At the DFT-PBE level, Er2GeFe2S7 in P-421m shows an a-axis lattice constant of 9.259 Å and a lattice parameter c of 6.076 Å.

According to SevenNet-l3i5 (machine-learned potential), W2Ni3Si Laves phase (-1.5% uniaxial strain along [0001], other dimensions held) has a strain energy per atom of 3.705 meV atom⁻¹ and a tension-positive uniaxial stress of -6.590 GPa.

At the SevenNet-l3i5 (machine-learned potential) level, LaPtCdCu in F-43m (remark: without LO-TO splitting) shows a top zone-centre optical mode of 120 cm^-1.

At the PET-MAD-S 1.6 (machine-learned potential) level, HfWC2 in P4/mmm shows a K_0 of 295 GPa.

At the DFT-PBEsol level, KSr2AsI2 in P-6m2 shows a cell volume per atom of 37.0 A^3/atom.

According to rev-vdW-DF2, Zr2CTe2 in I4/mmm (remark: doubtful) has a D(E) averaged from about 0.2 eV below to about 0.2 eV above E_F of 0.280 states/eV per atom.

According to r2SCAN+D3(BJ)-ATM, LiAuO in I4/mmm has a cell volume per atom of 13.2 A^3/atom.

According to PET-MAD-S 1.6+D3(BJ) (machine-learned potential), Y2Sc3Al2N7 in R3m has a cell volume per atom of 11.2 A^3/atom.

According to DFT-PBEsol, Sr4ScNbO8 in C2/m has a computed energy gap of 2.30 eV.

According to DFT (LDA), Ge3Si5 in P3m1 (-2% biaxial strain in the (0001) plane) has a strain energy per atom of 11.73 meV atom⁻¹ and an average in-plane stress (σ_xx + σ_yy)/2 (tensile > 0) of -4.779 GPa.

According to DFT-PBE, Ce2Zn17 in R-3m has a net spin moment of 0.08 μB per atom.

At the DFT-PBEsol level, B2 cobalt aluminide in Pm-3m shows a D(E) averaged from about 0.2 eV below to about 0.2 eV above E_F of 0.417 states/eV per atom, a ⟨v_F⟩ of 3.270 10⁵ m/s, a G_VRH of 118.6 GPa, a modulus of elasticity (Hill average) of 295.7 GPa, a C11 of 303.2 GPa and a C12 of 139.7 GPa. In experiments on CoAl (Pm-3m), the Young's modulus is 300 GPa (B2, 250 K).

According to revPBE, La11Ni4In9 in Cmmm has a D(E) averaged from about 0.4 eV below to about 0.4 eV above E_F of 0.729 states/eV per atom.

According to DFT-PBEsol, Al4PSb2As in Pm (remark: doubtful) has an average electronic part of the relative permittivity of 10.79 and a long-wavelength refractive index n_∞ averaged over polarisation directions of 3.284.

According to PET-OMAD-S (machine-learned potential), cesium hexaiodostannate double perovskite (-2% uniaxial strain along [001]) has a cell volume per atom of 42.4 A^3/atom. Experiment gives unstrained Cs2SnI6 (Fm-3m) a volume of 43.67 Å³/atom (293 K, diffraction).

According to revPBE+D3(BJ), cinnabar (mercuric sulfide) in P3221 has a computed energy gap of 0.91 eV. Experimentally, HgS (P3221) has a band gap of 2.0 eV (red form).